As measured, SrCO3 (Pnma) has a highest zone-centre phonon of 1546 cm⁻¹ (298 K, Raman spectroscopy). At the PBE0-1/3 level, SrCO3 in R3m (remark: without LO-TO splitting) shows a top zone-centre optical mode of 1515 cm^-1.
According to r²SCAN, Pb₃Hg₅S₆Se₂ in P3m1 has a ρ of 6.832 g/cc, an avg. NN distance r_NN of 2.655 angstrom, a lattice parameter a of 4.250 angstrom, a lattice parameter c of 30.68 angstrom and a mean distance d_avg of the 4 nearest atoms from the Pb site of 2.895 angstrom.
At the HSE level, Hf₂Mo₂SSe₅Te₂ in Pm shows a theoretical VBM–CBM gap of 0.00 eV.
At the GGA-PBEsol level, Ni₂PdSi₂ in P4/mbm shows an enthalpy of formation of -0.61 eV per atom.
According to EAM (force field), TiCu3 in Pmmn (-1.5% uniaxial strain along [100], other dimensions held) (remark: without LO-TO splitting) has a top zone-centre optical mode of 300 cm^-1.
According to r2SCAN+D3(BJ)-ATM, Sr₄PBiO in I4mm has a conduction-band effective mass of 0.27 mₑ.
According to OFR2, ScZrGe₂As₂ in P4mm has an enthalpy of formation of -0.72 eV per atom.
At the r2SCAN+rVV10 level, ZrTi3Zn2N2 in Pm shows an enthalpy of formation of -1.14 eV per atom.
At the r2SCAN+rVV10 level, NiAlF₆ in C2/m shows a largest atomic spin magnetic moment of 0.921 Bohr magnetons.
According to r2SCAN+D3(BJ), CuSiSO2 in Pmc21 has a volume of 14.1 Å³/atom.
At the HSE level, ZnHfN₂ in I4₁/amd shows a theoretical VBM–CBM gap of 2.14 eV.
According to PET-OMat-S (machine-learned potential), indium bismuthide (InBi) in P4/nmm (+2.25% shear strain between [100] and [001]) has a lowest optical-branch frequency at the BZ center (negative for an imaginary mode) of 30.96 cm^-1.
According to PET-OMAD-S (machine-learned potential), VRh2Ir in P4/mmm has a shear modulus (VRH average) of 181.0 GPa, a VRH-averaged elastic modulus E of 447.9 GPa, a single-crystal elastic constant C11 of 458.6 GPa, a single-crystal elastic constant C12 of 199.0 GPa, a single-crystal elastic constant C13 of 193.8 GPa and a single-crystal elastic constant C33 of 471.1 GPa.
According to GGA-PBEsol, NaLiCdTiO₄ in I-4 (remark: without LO-TO splitting) has a top zone-centre optical mode of 723 cm^-1.
According to HSE, B3AlP3As in Amm2 (at 1.5 GPa) has a theoretical VBM–CBM gap of 0.45 eV.
According to r²SCAN, NbV₂Au₉ in P-3m1 has a volume of 17.5 Å³/atom.
At the HSE level, Zn₂CoSn in P6₃/mmc shows a volume of 15.6 Å³/atom.
According to PBEsol+DMFT, TiSi2C3 in P3m1 has a largest long-lived d-shell local moment in the paramagnetic state of 0.034 Bohr magnetons and a largest instantaneous d-shell magnetic moment of 1.463 Bohr magnetons.
According to MS2, CaTiPd₂ in P4/mmm (on the lattice of CaTiNi2) (remark: doubtful) has a mean magnitude of the group velocity on the Fermi surface of 3.397 10⁵ m/s.
As measured, Cu2HgGeS4 (high-temperature orthorhombic, Pmn21) has a band gap of 1.6 eV. According to PBE0, stannite Cu₂HgGeS₄ in I-42m has a theoretical smallest direct gap of 1.726 eV.
According to GGA-PBEsol, ZrTiNi₂Ge₄ in P4mm (at 15 GPa) has an average DOS within approximately ±0.2 eV of the Fermi level of 0.640 states/eV per atom.
According to GFN1-xTB (tight binding), GeBi4Te7 in P-3m1 (remark: without LO-TO splitting) has a top zone-centre optical mode of 194 cm^-1.
At the PET-MAD-S 1.6 (machine-learned potential) level, CdZn₃W₄O₁₆ in P2 (-1% biaxial strain in the (100) plane) shows a volume of 11.2 Å³/atom.
Measurements on unstrained HfO2 (monoclinic, P21/c) find a thermal conductivity of 1.67 W/(m K) (311 K). According to r²SCAN, HfO2 in P42/nmc (-3.6% biaxial strain in the (001) plane) has a lowest optical-branch frequency at the BZ center (negative for an imaginary mode) of 122.9 cm^-1 and a κ_L along the c axis at room temperature of 5.793 W m-1 K-1.